B2 CoAl (Pm-3m): calculated and measured properties

Resistivity at 300 K: calculated: PBEsol 3.783 μΩ cm; r2SCAN 3.474 μΩ cm | measured: 16.6 μΩ cm; 14 μΩ cm (295 K)